Task: estimate the HSE06 result for GaKSe3 in Cmc21, no. 36.
Answer: formation energy -0.6 eV per atom

Task: estimate the HSE06 result for AgTa in C2/m, no. 12.
Answer: computed band gap 0.0 eV

Task: estimate the HSE06+BSE result for YPO2S in P3m1.
Answer: binding energy of the lowest direct exciton 0.303 eV and refractive index at 589 nm with excitons 2.860

Q: What does PBEsol give for La2PRu in Amm2, no. 38?
A: The lowest optical phonon at the zone centre (negative if imaginary) is 67.94 cm⁻¹.

Q: What does PBEsol give for Mg3STe2 in Cc, no. 9 (ε_biax = -0.75% in the (001) plane) (remark: without LO-TO splitting)?
A: The highest zone-center phonon frequency is 322 cm⁻¹.

Q: What does PBEsol give for Ir2MgSc3 in P4/mmm, no. 123?
A: The lowest optical phonon at the zone centre (negative if imaginary) is 68.00 cm⁻¹, the resistivity from phonons at 300 K (in the basal plane) is 18.34 μΩ cm, the resistivity from phonons at 300 K (along c) is 16.90 μΩ cm, the electron-phonon coupling constant λ is 0.265 and the electrons' mean free path at 300 K is 10.57 nm.

Task: estimate the PBEsol result for full-Heusler Co2FeGa (under uniaxial strain of -0.75% in the [111] direction).
Answer: density of states within about 0.2 eV of the Fermi level 0.288 states/eV per atom, mean Fermi velocity 5.888 10⁵ m/s, spin polarisation near the Fermi level 51.10 %, largest spin moment on one atom 2.758 μB, energy relative to the unstrained cell 0.738 meV/atom and uniaxial stress, positive in tension -2.816 GPa

Q: What does PBEsol give for Ca3GaO in Pm-3m (+1.6% biaxial strain in the (001) plane, other dimensions held) (remark: doubtful)?
A: The lowest optical phonon at the zone centre (negative if imaginary) is 98.30 cm⁻¹.

Q: What does PBEsol give for Ba2BiIrO6 in P-1, no. 2?
A: The lowest optical phonon at the zone centre (negative if imaginary) is 56.99 cm⁻¹.

Task: estimate the LAK result for Ga2PtRu in P4/mmm, no. 123 (remark: doubtful).
Answer: mean Fermi velocity 5.951 10⁵ m/s

Task: estimate the r2SCANh+SOC result for RbAgSb2S4 in C2.
Answer: computed smallest direct gap 1.856 eV

Task: estimate the r2SCAN result for anti-K2NiF4-type Ca4OP2.
Answer: volume 22 Å³ per atom

Q: What does HSE06 give for SnGe5C2 in R3m (-1.5% biaxial strain in the (0001) plane)?
A: The volume is 18 Å³ per atom.

Q: What does PBEsol give for Al2B2Ga2P3Sb3 in C2, no. 5?
A: The longitudinal speed of sound in a polycrystal is 5.634 km/s, the transverse speed of sound in a polycrystal is 3.212 km/s and the elastic Debye temperature is 387.8 K.

Q: What does PBEsol give for AgCu3 in I4/mmm, no. 139?
A: The density of states within about 0.2 eV of the Fermi level is 0.290 states/eV per atom, the mean Fermi velocity is 10.93 10⁵ m/s, the Drude plasma energy (mean over directions) is 8.801 eV, the Drude plasma energy (in the basal plane) is 8.694 eV, the resistivity times mean free path, ρλ (mean over directions) is 7.291 10⁻¹⁶ Ω m² and the resistivity times mean free path, ρλ (in the basal plane) is 7.398 10⁻¹⁶ Ω m².

Task: estimate the BEEF-vdW result for TiNb2Si6 in C222.
Answer: formation energy -0.5 eV per atom

Task: estimate the LDA result for CsCO3 in R-3c.
Answer: lowest optical phonon at the zone centre (negative if imaginary) -28.87 cm⁻¹

Q: What does RPA@r2SCAN give for rock-salt MgSe in Fm-3m?
A: The formation energy is -1.5 eV per atom.
Measurements on it find a formation enthalpy of -293 kJ/mol (powder, tabulated experimental enthalpy).

Q: What does LDA give for GeMgV in P4/nmm, no. 129 (under 2 GPa pressure)?
A: The volume is 16 Å³ per atom.

Task: estimate the LDA result for cubic CaO3Si perovskite (under uniaxial strain of +2% in the [001] direction) (remark: without LO-TO splitting).
Answer: highest zone-center phonon frequency 780 cm⁻¹

Task: estimate the PBEsol result for A15 W (ε_biax = -1.5% in the (001) plane).
Answer: volume 16 Å³ per atom
When unstrained W (Pm-3n) is measured, the volume is 16.42 Å³/atom (diffraction).

Q: What does PBE0 give for InN3Sc2 in P-3m1, no. 164 (ε_biax = -1.2% in the (0001) plane)?
A: The computed band gap is 2.7 eV.

Q: What does LDA give for AuFRaS in P4/nmm, no. 129?
A: The lowest optical phonon at the zone centre (negative if imaginary) is -103.7 cm⁻¹.

Q: What does WC give for Mg2ScSn in P4/mmm, no. 123?
A: The density of states within about 0.2 eV of the Fermi level is 0.383 states/eV per atom and the mean Fermi velocity is 6.297 10⁵ m/s.